Simulation summary

Ba1 Hg1 K1 Sb1 (P-43m, no. 215); r2SCAN; volume per atom: 36.5 Å³ per atom
Cu1 O6 V2 (Amm2, no. 38); HSE06; volumetric mass density: 3.292 g/cc; average nearest-neighbour interatomic distance: 1.743 Å; cell length a: 5.135 Å; unit-cell edge length b: 5.364 Å; length of lattice vector c: 9.574 Å
Li2BaSnO4 (I-42m); DD-r2SCANH; calculated Eg^dir: 5.501 eV
Al1 In1 P1 Sb1 (Pmmm, no. 47); PBEsol (remark: doubtful); avg. Fermi velocity vF: 8.494 10⁵ m/s
YVNO (P4/mmm); PBEsol; largest local magnetic moment (spin contribution): 2.123 μB
KRbU2O6 (Fm-3m); MACE-MPA-0 (machine-learned potential); volume per atom: 16.4 Å³ per atom
C22H32Te4 (P-1, no. 2); SCAN+rVV10; calculated bandgap energy: 0.49 eV
Ti2BiSb3 (Fmm2), +1% biaxial strain in the (001) plane; r2SCAN; DOS within ~0.2 eV of EF: 0.303 states/eV per atom; total energy per atom referenced to zero strain: 2.164 meV atom⁻¹; average in-plane normal stress (+ tensile, − compressive): 1.653 GPa
C4H4N8 (P21/c, no. 14); r2SCAN+D4 (remark: doubtful); hole effective mass mh* harmonically averaged over directions: 3.193 m_e
Cd1 Mn1 O1 S1 (Pmmn, no. 59), spins up-up-down-down; OFR2; DOS within ~0.4 eV of EF: 0.376 states/eV per atom; largest local magnetic moment (spin contribution): 3.956 μB; ΔE vs. the calculation with initially parallel spins: 11.76 meV per Mn atom
Cs2NaScCl6 double perovskite, +2% biaxial strain in the (001) plane; r2SCAN (remark: doubtful: the result may have an error that comes from the set-up or the analysis); electron band mass: 3.54 m_e
Cu5 Pb1 Zn4 (P4/mmm, no. 123); PBEsol (remark: without LO-TO splitting); top zone-centre optical mode: 202 cm⁻¹
Ir4Rh5Ni (P4/mmm), -1% uniaxial strain along [001]; MACE-MPA-0 (machine-learned potential); total energy per atom referenced to zero strain: 1.397 meV atom⁻¹; axial stress under uniaxial loading (tensile positive): -3.226 GPa
Ni3 Pt4 (R3, no. 146), spins ferromagnetic; BLYP (remark: doubtful: it includes the strain energy of another functional's geometry); ΔEf: 0.00 eV per atom
β-cristobalite-type GeO2 (I-42d); PBEsol (remark: without LO-TO splitting); top zone-centre optical mode: 895 cm⁻¹ [lab value: GeO2 (rutile-type, P42/mnm): highest zone-centre phonon 873 cm⁻¹ (300 K, micro-Raman spectroscopy)]
Pb4 Se1 Te4 Zn1 (Cm, no. 8); r2SCAN; Debye temperature ΘD from the average sound velocity: 134.2 K
As1 Cs2 P1 Pb2 (R3m, no. 160); r2SCAN50; calculated bandgap energy: 2.05 eV
Nb2GaC MAX phase (P63/mmc, no. 194); rev-vdW-DF2; DOS within ~0.2 eV of EF: 0.440 states/eV per atom
Ge2 Mg1 O5 (P-1, no. 2); G0W0+BSE; refractive index n at 589 nm with electron-hole interaction: 1.835
CoCr2SnO6 (R3); PBEsol; largest local magnetic moment (spin contribution): 2.796 μB
Co5 Fe1 Li2 (I4/mmm, no. 139), on the lattice of FeCo5Zn2; PBEsol; average nearest-neighbour interatomic distance: 2.404 Å; mean Li-site bond distance (CN = 14): 2.628 Å
RuCo3Si8 (Cmmm); LDA (remark: doubtful: it includes the strain energy of another functional's geometry); ΔEf: -0.52 eV per atom
Ag1 Au2 Ca1 In3 Y2 (Ima2, no. 46); LDA; DOS within ~0.4 eV of EF: 0.473 states/eV per atom
CuTiNS (R-3m); PBEsol; volume per atom: 12.5 Å³ per atom
Fe3Ge (Pm-3m), +3% biaxial strain in the (001) plane; r2SCAN; calculated bandgap energy: 0.00 eV
Hf3 O8 Zr1 (P-4m2, no. 115), -3% biaxial strain in the (001) plane; PBEsol; volume per atom: 10.4 Å³ per atom
Pb3 Si2 Sn5 (Imm2, no. 44); r2SCAN; volume per atom: 33.7 Å³ per atom
CrFeIr2 (Pmmm), +2% biaxial strain in the (001) plane; PBEsol+DMFT; largest paramagnetic-state d-shell local moment at long times: 1.573 μB; largest instantaneous d-shell moment m_inst: 2.300 μB; quasiparticle mass enhancement factor m*/mb: 2.445
Bi3 Cd4 Na1 (P4/mmm, no. 123); PBEsol; reflectance R at λ = 589 nm: 51.46 %; RI at 589 nm: 3.620; k at 589 nm: 2.913; RI at 193 nm: 0.471; k at 193 nm: 1.742
ZrBi (P213); PET-OMAD-S (machine-learned potential); volume per atom: 23.8 Å³ per atom [lab value: ZrBi (Cmcm): volume 24.80 Å³/atom (293 K, diffraction)]
Cu1 Pd2 Ta1 (P4/mmm, no. 123); M06-SX; calculated bandgap energy: 0.00 eV
Co1 Ta8 (I4/mmm, no. 139), -3% biaxial strain in the (001) plane; LDA; DOS within ~0.2 eV of EF: 0.812 states/eV per atom